{"formula": "Na2Se", "sg": "P-3m1", "xc": "HSE03", "average volume per atom [Å3/atom]": 31.6, "lab value": "Na2Se (Fm-3m): volume = 26.31 Å³/atom (diffraction)"}
{"formula": "IrRhZnAl", "sg": "F4̄3m", "case": "-2.4% biaxial strain parallel to (110)", "xc": "DFT-r2SCAN", "average volume per atom [Å3/atom]": 12.9}
{"formula": "Ni3Si", "sg": "Pm-3m", "xc": "vdW-DF-cx", "average volume per atom [Å3/atom]": 10.4}
{"formula": "ordered Sc₀.₅In₀.₂₅Al₀.₂₅N", "sg": "R3̄m", "xc": "PET-OMat-S+D3(BJ) (machine-learned potential)", "average volume per atom [Å3/atom]": 10.8}
{"formula": "Pd₃In", "sg": "Pm3̄m", "xc": "SCAN", "average volume per atom [Å3/atom]": 15.8}
{"formula": "Ga4Sb3P", "sg": "P-43m", "xc": "CHGNet 0.3.0 (machine-learned potential)", "average volume per atom [Å3/atom]": 27.0}
{"formula": "Li₂AgAsS₄", "sg": "I4̄2m", "case": "+3% biaxial strain parallel to (100)", "xc": "PET-OMat-S (machine-learned potential)", "average volume per atom [Å3/atom]": 21.9}
{"formula": "VIr2Zn", "sg": "P4/mmm", "case": "at 2 GPa", "xc": "DFT-r2SCAN", "average volume per atom [Å3/atom]": 13.6}
{"formula": "ordered Al₁.₂₅Ga₀.₇₅O₃", "sg": "P1", "xc": "DFT-PBEsol", "remark": "doubtful: the cell isn't fully relaxed", "average volume per atom [Å3/atom]": 8.7}
{"formula": "In2AlGaSe4", "sg": "P1", "xc": "DFT (LDA)", "average volume per atom [Å3/atom]": 25.0}
{"formula": "ordered HgS₀.₄Te₀.₆", "sg": "I4̄m2", "xc": "DFT-r2SCAN", "average volume per atom [Å3/atom]": 31.5}
{"formula": "Cs₂WO₂S₂", "sg": "C2/c", "case": "-0.75% biaxial strain parallel to (001)", "xc": "DFT-PBEsol", "average volume per atom [Å3/atom]": 28.1}
{"formula": "hexagonal LiO", "sg": "P63/mmc", "case": "-1% biaxial strain in the (11-20) plane", "xc": "DFT-r2SCAN", "average volume per atom [Å3/atom]": 7.8, "lab value": "unstrained LiO (P63/mmc): volume = 8.47 Å³/atom (diffraction)"}
{"formula": "La₂PTe", "sg": "P4/mmm", "xc": "PET-OMat-S (machine-learned potential)", "average volume per atom [Å3/atom]": 30.9}
{"formula": "epsilon-triiron nitride", "xc": "DFT-PBEsol", "average volume per atom [Å3/atom]": 9.6, "lab value": "volume = 10.58 Å³/atom (diffraction)"}
{"formula": "Rb2PdSe2", "sg": "Immm", "xc": "DFT (LDA)", "average volume per atom [Å3/atom]": 27.5}